With DFT-PBE, we obtain for the (100) face of GaIn2N3 [Cmc21, orthorhombic] (slab thickness = 10.4 Å) a valence band maximum below the vacuum level of 5.2 eV. Calculations on an atomically thin sheet of rhombohedral Sb2Se3 (1L) with rev-vdW-DF2 yield a valence band maximum below the vacuum level of 5.6 eV. When Sb2Se3 (orthorhombic, Pbnm setting, Pnma) is measured, the ionisation energy is 5.13 eV ((100) face, XPS valence band edge and secondary electron cut-off).